First-principles data

Task: estimate the r2SCAN result for W2IrCo (space group I4/mmm).
Answer: a-axis lattice constant 3.810 Å, c lattice constant 7.684 Å, mass density 18.43 g/cc and average nearest-neighbor distance 2.694 Å

Task: estimate the r2SCAN result for BSi2P (space group I-42d) (remark: without LO-TO splitting).
Answer: highest-frequency Γ mode without LO–TO splitting 764 cm^-1

Q: What does r2SCAN give for Ga2Rb2SiGe (space group P-6m2)?
A: The average volume per atom is 29 Å³ per atom.

Q: What does MACE-MPA-0 (machine-learned potential) give for MgCdZn2Se2S2 (space group C2) (-0.75% biaxial strain in the (001) plane) (remark: without LO-TO splitting)?
A: The highest-frequency Γ mode without LO–TO splitting is 322 cm^-1.

Q: What does HSE06 give for Tl4AsBi3 (space group P-43m)?
A: The average volume per atom is 38 Å³ per atom.

Q: What does r2SCAN give for HfAg2BeTe3Se (space group P1)?
A: The average electron effective mass is 0.62 m_0.

Task: estimate the PBEsol result for Mg5Cd2Se7 (space group R3m).
Answer: elastic Debye temperature θD 217.4 K

Task: estimate the r2SCAN result for CuLaSi (space group P6_3/mmc) (-3% uniaxial strain along [11-20]) (remark: without LO-TO splitting).
Answer: highest-frequency Γ mode without LO–TO splitting 303 cm^-1

Task: estimate the rVV10 result for Sn2TiS6 (space group P-31m).
Answer: min. optical phonon freq. at Γ (imag. as negative) -90.65 cm^-1

Task: estimate the PET-OMAD-S (machine-learned potential) result for MgSiN2 (space group P3m1) (remark: without LO-TO splitting).
Answer: highest-frequency Γ mode without LO–TO splitting 1029 cm^-1
Measurements on MgSiN2 (wurtzite-derived orthorhombic, Pna21) find a highest zone-centre phonon of 1026 cm⁻¹ (powder, Raman).

Task: estimate the r2SCAN result for CuRb2Br3Cl (space group Amm2) (remark: not the ground state).
Answer: maximum local spin moment 0.499 μ_B

Q: What does LDA give for Cu2As (space group P4/nmm)?
A: The DOS near EF (about ±0.2 eV) is 0.330 states/eV per atom.